Calculated properties

DFT (PBEsol) gives PbHg$_2$Sc$_3$Hf$_3$N$_5$ (space group #160) a mean atomic volume of 15 Å^3/atom.
r2SCAN meta-GGA gives tetragonal NbRu a mean atomic volume of 16 Å^3/atom. As measured, it has a volume of 15.88 Å³/atom (diffraction).
r2SCAN meta-GGA predicts that lithium zirconate (space group #70) has a mean atomic volume of 10 Å^3/atom.
r2SCAN meta-GGA predicts that V2MoO8 (space group Cm) has a mean atomic volume of 13 Å^3/atom. Measurements on V2MoO8 (Cmm2) find a volume of 13.18 Å³/atom (diffraction).
HSEsol gives Ba$_{16}$Ag$_{15}$Sb$_{15}$PH (space group #38) a mean atomic volume of 30 Å^3/atom.
r2SCAN meta-GGA gives K$_2$ZnO$_2$ (space group #72) a mean atomic volume of 17 Å^3/atom.
r2SCAN+rVV10 gives KLiSc$_2$Te$_4$ (space group #166) a mean atomic volume of 29 Å^3/atom.
r2SCAN+rVV10 gives AuGaTe$_2$ (space group #122) a mean atomic volume of 30 Å^3/atom.
r2SCAN+rVV10 predicts that PbPtF$_6$ (space group #148) has a mean atomic volume of 13 Å^3/atom.
r2SCAN+rVV10 predicts that Hg$_3$Zn$_3$Se$_4$S$_2$ (space group #113) has a mean atomic volume of 24 Å^3/atom.
r2SCAN+rVV10 gives Na$_4$Mg$_2$Sn$_6$B$_9$N$_9$Se$_{16}$ (space group #187) a mean atomic volume of 20 Å^3/atom.
r2SCAN meta-GGA predicts that Cs$_2$Ta$_3$W$_3$Te$_4$S$_8$ (space group #25) has a mean atomic volume of 28 Å^3/atom.
r2SCAN meta-GGA predicts that NaSrP (space group #216) has a mean atomic volume of 29 Å^3/atom.
r2SCAN meta-GGA predicts that LaMgAlSiN$_4$ (space group #144) has a mean atomic volume of 12 Å^3/atom.
r2SCAN meta-GGA predicts that Sc$_2$CO (space group #141) has a mean atomic volume of 12 Å^3/atom.
r2SCAN meta-GGA gives Rh2AlPb (space group P4/mmm) a mean atomic volume of 16 Å^3/atom.
r2SCAN meta-GGA predicts that TlMg4Te30O65 (space group P1) has a mean atomic volume of 15 Å^3/atom.
r2SCAN+rVV10 gives Mo3Te4 (space group R-3) a mean atomic volume of 26 Å^3/atom. As measured, it has a volume of 24.94 Å³/atom (293 K, diffraction).
r2SCAN+rVV10 gives BeSiAs2 (space group P-4m2) a mean atomic volume of 19 Å^3/atom.
r2SCAN meta-GGA predicts that ScGaO$_3$ (space group #185) has a mean atomic volume of 11 Å^3/atom.
r2SCAN+rVV10 gives PbSn$_2$(SO$_4$)$_2$(SeO$_4$)$_4$ (space group #2) a mean atomic volume of 14 Å^3/atom.
r2SCAN meta-GGA gives GaSn$_2$TaO$_6$ (space group #146) a mean atomic volume of 17 Å^3/atom.
r2SCAN meta-GGA gives LaNb$_2$O$_6$ (space group #51) a mean atomic volume of 14 Å^3/atom.
r2SCAN+rVV10 predicts that Ag2W5S12 (space group P2) has a mean atomic volume of 22 Å^3/atom.
r2SCAN meta-GGA predicts that Pd$_5$Te (space group #12) has a mean atomic volume of 16 Å^3/atom.
r2SCAN+rVV10 gives dizirconium carbide (space group #164) a mean atomic volume of 17 Å^3/atom.
r2SCAN+U predicts that CrTa16Mo7O48 (space group P-1) has a mean atomic volume of 12 Å^3/atom.
r2SCAN meta-GGA gives Ni$_3$Zn$_2$B (space group #213) a mean atomic volume of 10 Å^3/atom.
r2SCAN meta-GGA predicts that KThPt$_4$ (space group #191) has a mean atomic volume of 25 Å^3/atom.
r2SCAN+U predicts that barium zincate (space group #152) has a mean atomic volume of 17 Å^3/atom. Experiment gives it a volume of 17.00 Å³/atom (diffraction).
SCAN predicts that Cu$_9$O$_2$ (space group #12) has a mean atomic volume of 12 Å^3/atom.
r2SCAN meta-GGA predicts that FeNiSi2 (space group P21) has a mean atomic volume of 11 Å^3/atom.